formula  space group  system  method  remark  result  lab value
Ru3WNbV  P4mm  +1.6% (001) biaxial strain, out-of-plane dimension fixed  DFT-r2SCAN  -  N(E) within ~0.2 eV of EF 0.845 states/eV per atom; ΔE vs. the undeformed cell 11.84 meV/atom; mean in-plane stress σ∥ (positive = tensile) 7.999 GPa  -
beta-PbO  -  -  MGGAC  doubtful  hole effective mass mh* harmonically averaged over directions 2.304 m_e  -
ScAgV2O7  C2  -1.6% uniaxial strain along [100]  DFT-r2SCAN  -  ΔE vs. the undeformed cell 1.050 meV/atom; applied uniaxial stress (σ > 0 for tension) -1.405 GPa  -
Ti2Ge3  C2/m  -  DFT-r2SCAN  -  mean atomic volume 16 Å3/atom  -
ordered Ti0.5Zr0.5SSe  P-3m1  -  v2-sregTM  -  calculated VBM–CBM gap 0.2 eV  -
AgCuO2  P21/c  -  vdW-DF-cx  -  mean atomic volume 11 Å3/atom  volume 11.88 Å³/atom (diffraction)
ZrB12  Fm-3m  -  CHGNet 0.3.0 (machine-learned potential)  -  lowest optical phonon frequency at Γ (imaginary shown as negative) 43.05 cm⁻¹  -
B2AsP  P-4m2  -  DFT-PBEsol  -  electron effective mass m* 0.33 m_e  -
V2SnBaO8  P-3m1  -  HSE12  -  calculated VBM–CBM gap 5.3 eV  -
Ir2MoIn  P4/mmm  -  LAK  doubtful: it includes the strain energy of another functional's geometry  formation energy per atom -0.2 eV/atom  -
In2Ni5  Cccm  -  r2SCAN+rVV10  -  formation energy per atom -0.1 eV/atom  -
KCN  R3m  -  MACE-MPA-0+D3(BJ) (machine-learned potential)  -  mean atomic volume 19 Å3/atom  -